{"formula": "rutile GeO2", "sg": "No. 136", "case": "starting from the rutile prototype", "xc": "LDA", "energy of formation [eV/atom]": -2.0, "experiment": "formation enthalpy = -580.1 kJ/mol (298.15 K)"}
{"formula": "ordered Y3Ga0.5Al0.5N4", "sg": "No. 12", "xc": "PBE", "remark": "doubtful: it includes the strain energy of another functional's geometry", "energy of formation [eV/atom]": -1.3}
{"formula": "Zn2SiO4", "sg": "No. 139", "xc": "RPBE", "remark": "doubtful: it includes the strain energy of another functional's geometry", "energy of formation [eV/atom]": -1.4, "experiment": "Zn2SiO4 (R-3): formation enthalpy = -1636.7 kJ/mol (298 K)"}
{"formula": "Pt3NiGeSi3", "sg": "Pm", "xc": "PBE", "remark": "doubtful: it includes the strain energy of another functional's geometry", "energy of formation [eV/atom]": -0.6}
{"formula": "Cs3MnCu2F9", "sg": "No. 123", "xc": "PBE+U", "energy of formation [eV/atom]": -2.5}
{"formula": "NaCu3Ru2S6", "sg": "No. 12", "xc": "WC", "energy of formation [eV/atom]": -0.3}
{"formula": "GeWS2Te2", "sg": "No. 156", "xc": "PBE", "remark": "doubtful: it includes the strain energy of another functional's geometry", "energy of formation [eV/atom]": -0.1}
{"formula": "MgLu2S4", "sg": "Fd-3m", "case": "started as I41/amd", "xc": "MACE-MPA-0+D3(BJ) (machine-learned potential)", "energy of formation [eV/atom]": -2.0}
{"formula": "Sr2TiMnO6", "sg": "P4/mmm", "xc": "PBE", "remark": "not the ground state; doubtful: it includes the strain energy of another functional's geometry", "energy of formation [eV/atom]": -2.7}
{"formula": "ScInAl2O6", "sg": "No. 146", "xc": "PBE", "remark": "doubtful: it includes the strain energy of another functional's geometry", "energy of formation [eV/atom]": -2.7}
{"formula": "Al4NSb3", "sg": "Cmmm", "xc": "PBEsol", "remark": "doubtful: it relaxed to a cell whose proportions differ from the given one's by over 8%", "energy of formation [eV/atom]": 0.3}
{"formula": "Fe3Co2Pt", "sg": "No. 164", "xc": "MACE-MPA-0 (machine-learned potential)", "energy of formation [eV/atom]": -0.1}
{"formula": "Ti3Ni3Ge2Si", "sg": "P-6", "xc": "r2SCAN", "energy of formation [eV/atom]": -0.7}
{"formula": "Ti4C3N", "sg": "No. 221", "xc": "PBEsol", "energy of formation [eV/atom]": -1.2}
{"formula": "B4C2Sn", "sg": "R3m", "xc": "LDA", "remark": "doubtful: it includes the strain energy of another functional's geometry", "energy of formation [eV/atom]": 0.8}
{"formula": "NbMoS3Se", "sg": "P3m1", "xc": "rev-vdW-DF2", "energy of formation [eV/atom]": -1.0}